Computed values

* alpha-Zr, -1.5% equibiaxial strain in (101̄0): DFT-PBE volume 22.9 Å³ per atom [measured: unstrained Zr (P63/mmc): volume 23.28 Å³/atom (diffraction)]
* Rb₃CrF₇ (P4/mbm, tetragonal): PBE+U volume 18.6 Å³ per atom [measured: volume 17.53 Å³/atom (diffraction)]
* Sn₃GeO₈ (C2/m, monoclinic), uniaxially strained by -1.6% along [010]: rigid-ion Morse (force field) volume 11.2 Å³ per atom
* LiC (Immm, orthorhombic), -0.75% equibiaxial strain in (100): DFT-PBE volume 11.6 Å³ per atom [measured: unstrained LiC (Immm): volume 11.99 Å³/atom (diffraction)]